Formula & Symmetry & System & Method & Remark & Result & measured \\
\hline
ordered Nb0.75Ta0.25N & #221 & at the lattice parameters of Nb3VN4 & GGA-PBE & doubtful & density of electronic states g(E) within roughly 0.2 eV on either side of the Fermi level 0.399 states/eV per atom & - \\
ordered Cd0.25Zn0.75O & #156 & +4.5% uniaxial deformation along [0001] & PET-OMAD-S+D3(BJ) (machine-learned potential) & without LO-TO splitting & highest optical phonon frequency at Γ 580 cm^-1 & - \\
In2S3 & #167 & - & r²SCAN & - & cell volume per atom 22 A^3/atom & volume 21.83 Å³/atom (diffraction) \\
PbCaO2 & Pmma & - & MACE-MPA-0 (machine-learned potential) & - & G_VRH 23.92 GPa; isotropic Young's modulus in the Voigt–Reuss–Hill (VRH) scheme 61.41 GPa; ν (Hill average) 0.283; isotropic aggregate VP 3.419 km/s; transverse elastic wave velocity in the polycrystal 1.880 km/s; Debye temperature from elastic wave velocities 242.0 K & - \\
ZnTe & #186 & - & r²SCAN & - & cell volume per atom 28 A^3/atom & ZnTe (F-43m): volume 28.22 Å³/atom (diffraction) \\
cubic antiperovskite Ba3NSb & Pm-3m & - & DFT-LDA & - & cell volume per atom 32 A^3/atom & - \\
ordered NiGe0.5Si0.5 & #6 & - & GGA-PBE & - & density of electronic states g(E) within roughly 0.4 eV on either side of the Fermi level 0.331 states/eV per atom & - \\
ordered GaTe0.25Se0.75 & #156 & -2.4% uniaxial deformation along [11-20] & PBE+D3(BJ) & - & hole effective mass mh* harmonically averaged over directions 0.254 m0; total energy per atom referenced to zero strain 4.064 meV per atom; uniaxial stress σ (positive in tension) -2.061 GPa & - \\
Sn2CGe & #160 & - & GGA-PBEsol & - & D_calc 6.133 g/cm3; average nearest-neighbor distance ⟨dNN⟩ 2.317 Å; lattice parameter a 3.901 Å; unit cell dimension c 19.85 Å; avg. 1NN shell distance (Sn site) 2.299 Å & - \\
CoCa2Te3O9 & #2 & - & PBE+U & - & lattice parameter a 7.504 Å; b-axis lattice constant 8.008 Å; unit cell dimension c 8.636 Å & - \\
GeSiO4 & P63 & +1.5% uniaxial strain along [0001] & GGA-PBEsol & - & cell volume per atom 17 A^3/atom & - \\
3C-SiC & #216 & - & GGA-PBE & doubtful: it includes the strain energy of another functional's geometry & total-energy difference E − E_R3m 0.64 meV per atom & - \\
Cs2NaAlCl6 & Fm-3m & -3% biaxial strain in the (001) plane & GGA-PBEsol & - & D_calc 3.437 g/cm3; average nearest-neighbor distance ⟨dNN⟩ 2.590 Å; d_min(Cl–first shell) 2.303 Å; longest center-to-vertex distance in the Cl coordination polyhedron 2.356 Å; strain perpendicular to the (001) plane 2.040 % & - \\
rutile SnO2 & P42/mnm & +1.5% biaxial strain in the (110) plane & r²SCAN & - & electron band mass 0.20 m0 & unstrained SnO2 (rutile, P42/mnm): electron mass 0.24 m_e \\
vacancy-ordered double perovskite Cs2TeCl6 & - & (001) biaxial strain, ε∥ = +2%, ε⊥ = 0 & r²SCAN & - & lowest optical-branch frequency at the BZ center (negative for an imaginary mode) 38.80 cm^-1; direction-averaged optical dielectric constant 3.009; isotropically averaged refractive index n(λ → ∞) 1.735; optical birefringence (extraordinary minus ordinary) 0.000 & - \\
CuVBr2F & #10 & - & HSEsol & - & largest local magnetic moment (spin contribution) 2.676 μB & - \\
Si3Sb4 & P31c & - & PET-OMat-S (machine-learned potential) & - & G_VRH 14.32 GPa; isotropic Young's modulus in the Voigt–Reuss–Hill (VRH) scheme 37.94 GPa; elastic tensor component C11 57.03 GPa; elastic tensor component C12 25.37 GPa; elastic tensor component C13 23.63 GPa; elastic tensor component C33 65.29 GPa & - \\
TaAsSi & #153 & - & PET-OMat-S (machine-learned potential) & - & cell volume per atom 16 A^3/atom & TaAsSi (P4/nmm): volume 16.03 Å³/atom (diffraction) \\
rock-salt ScN & Fm-3m & +2% biaxial strain in the (111) plane & PET-MAD-S 1.6 (machine-learned potential) & - & total energy per atom referenced to zero strain 12.80 meV per atom; half-trace of the in-plane stress tensor (compression negative) 8.834 GPa & - \\
Li3SbNi2O6 & C2/m & C2/m order with 67% unlike pairs & GGA-PBEsol & - & largest local magnetic moment (spin contribution) 1.559 μB & Li3SbNi2O6 (C2/m): ordered moment 1.62 μB (for Ni, at a low temperature, by neutron diffraction, on a powder) \\
Sc2InGaO6 & P1 & P1 order with 57% unlike pairs & HSE & doubtful: it includes the strain energy of another functional's geometry & total energy minus that of the Cm configuration in which 29% of pairs are unlike -11.33 meV per atom & - \\
CoFe3B4 & #44 & +0.5% uniaxial deformation along [100] & MACE-MPA-0 (machine-learned potential) & - & total energy per atom referenced to zero strain 0.143 meV per atom; uniaxial stress σ (positive in tension) 1.213 GPa & - \\
ordered Zr0.5Ti0.5Si2 & #38 & +2% (001) biaxial strain & GGA-PBEsol & - & cell volume per atom 16 A^3/atom & - \\
ordered W0.5Mo0.5Te2 & - & free-standing 2D crystal, biaxial in-plane strain ε = +2.4% & r²SCAN & - & theoretical band gap 0.9 eV & - \\